First-principles data

## Sc2Ga2AlN5 in C2/m, O substituting for N (next to 4 Ga and 2 Sc), 1 in 15
r2SCAN results
calculated max. energy gap near EF: 2.068 eV
calculated occupied-unoccupied gap: 0.000 eV

## Cd3Zn4O7 in Cm, monoclinic, Ni dopant on a Zn site (site 4 of 4), 1-in-8 replacement
B1WC results
calculated max. energy gap near EF: 0.659 eV
calculated occupied-unoccupied gap: 0.659 eV
total spin magnetic moment of the cell: 2.017 Bohr magnetons
max. atomic spin moment ms: 1.660 Bohr magnetons

## MgCu2SiS2Se2 in C2, monoclinic, neutral Si-on-Mg antisite defect, 32 atoms per supercell
HISS results
calculated max. energy gap near EF: 0.833 eV
calculated occupied-unoccupied gap: 0.833 eV

## SnCl2 in C2/m, monoclinic
HSE06 results
calculated max. energy gap near EF: 2.785 eV
calculated occupied-unoccupied gap: 2.785 eV
experimental value: SnCl2 (Pnma): band gap 3.9 eV (300 K, diffuse reflectance)

## In2GaAl4P7 in Cm, monoclinic
PBEsol results
calculated max. energy gap near EF: 1.364 eV
calculated occupied-unoccupied gap: 1.364 eV

## CsIO3 in Pmn21, Ge substituting for I, 1 in 6
HSE06 results
calculated max. energy gap near EF: 3.341 eV
calculated occupied-unoccupied gap: 1.531 eV
total spin magnetic moment of the cell: 1 Bohr magnetons
max. atomic spin moment ms: 0.370 Bohr magnetons
experimental value: undoped CsIO3 (R3m): band gap 4.2 eV (powder)

## RaIn2P2 in P63/mmc, Ga substituting for In, 1 in 12
CAM-B3LYP results
calculated max. energy gap near EF: 2.642 eV
calculated occupied-unoccupied gap: 2.642 eV

## SnGe2Si7 in Imm2, orthorhombic, neutral Si-on-Sn antisite defect, 50 atoms per supercell
r2SCAN results
calculated max. energy gap near EF: 0.466 eV
calculated occupied-unoccupied gap: 0.466 eV

## Pb5CdSe3Te3 in P1
PBEsol results
calculated max. energy gap near EF: 0.560 eV
calculated occupied-unoccupied gap: 0.560 eV

## LiLuS2 in R-3m, rhombohedral, As dopant on a S site, 1-in-14 replacement
HSE06 results
calculated max. energy gap near EF: 1.248 eV
calculated occupied-unoccupied gap: 0.775 eV
total spin magnetic moment of the cell: 1 Bohr magnetons
max. atomic spin moment ms: 0.490 Bohr magnetons

## Au3TaSe4 in P-43m, cubic, vanadium dopant on a Ta site, 1-in-4 replacement
HSE06 results
calculated max. energy gap near EF: 1.281 eV
calculated occupied-unoccupied gap: 1.281 eV

## chalcopyrite CuBS2
DD-r2SCANH results
calculated max. energy gap near EF: 2.828 eV
calculated occupied-unoccupied gap: 2.828 eV
experimental value: optical gap 3.61 eV (at an unstated temperature, by diffuse reflectance, on a powder)

## orthorhombic InS, Bi dopant on an In site, 6.25% Bi substitution
r2SCAN results
remark: doubtful: it relaxed to a cell whose proportions differ from the given one's by over 8%
calculated max. energy gap near EF: 0.650 eV
calculated occupied-unoccupied gap: 0.650 eV
experimental value: undoped InS (orthorhombic, Pnnm): band gap 1.9 eV

## NaAcPb2S4 in I4/mmm, tetragonal
HSE06 results
calculated max. energy gap near EF: 1.431 eV
calculated occupied-unoccupied gap: 1.431 eV

## LaTaN2O in Pmc21, orthorhombic, C dopant on a N site (6-fold site), 1-in-16 replacement
r2SCAN+D3(BJ) results
calculated max. energy gap near EF: 0.671 eV
calculated occupied-unoccupied gap: 0.671 eV
experimental value: undoped LaTaN2O (C2/m): band gap 1.99 eV (powder, diffuse reflectance)

## Zn8SSe7 in P1, triclinic, Cd dopant on a Zn site (site 3 of 6), 1-in-24 replacement
r2SCAN+rVV10 results
calculated max. energy gap near EF: 1.870 eV
calculated occupied-unoccupied gap: 1.870 eV

## MgAl10O16 in R3m, rhombohedral, neutral O vacancy defect (site 4 of 8), 27 atoms per supercell
r2SCAN results
calculated max. energy gap near EF: 3.180 eV
calculated occupied-unoccupied gap: 3.180 eV

## SrYF5 in C2/c, Cd substituting for Y, 1 in 4
r2SCAN+rVV10 results
calculated max. energy gap near EF: 5.319 eV
calculated occupied-unoccupied gap: 1.420 eV

## AuGaSe2 in P42/m, P substituting for Se, 1 in 16
MS0 results
remark: doubtful
calculated max. energy gap near EF: 1.353 eV

## orthorhombic ZnSiN2 in Pna21, orthorhombic, In dopant on a Zn site, 1-in-8 replacement
vdW-DF-C09 results
calculated max. energy gap near EF: 2.924 eV
calculated occupied-unoccupied gap: 0.000 eV

## wolframite-type GaTaO4, Hf dopant on a Ga site, 12.5% Hf substitution
r2SCAN results
calculated max. energy gap near EF: 4.006 eV
calculated occupied-unoccupied gap: 0.000 eV
experimental value: undoped GaTaO4 (P2/c): band gap 4.61 eV (powder, diffuse reflectance)

## CdSiP2 chalcopyrite, neutral P-on-Si antisite defect, 40 atoms per supercell
HSE06 results
calculated max. energy gap near EF: 1.646 eV
calculated occupied-unoccupied gap: 0.154 eV
total spin magnetic moment of the cell: 1 Bohr magnetons
max. atomic spin moment ms: 0.104 Bohr magnetons
experimental value: undoped CdSiP2 (I-42d): band gap 2.2 eV

## Cd4ZnSTe4 in R3m, rhombohedral
HSE06 results
calculated max. energy gap near EF: 1.171 eV
calculated occupied-unoccupied gap: 1.171 eV

## NaScAs2O7 in C2, monoclinic
PBEsol results
calculated max. energy gap near EF: 3.766 eV
calculated occupied-unoccupied gap: 3.766 eV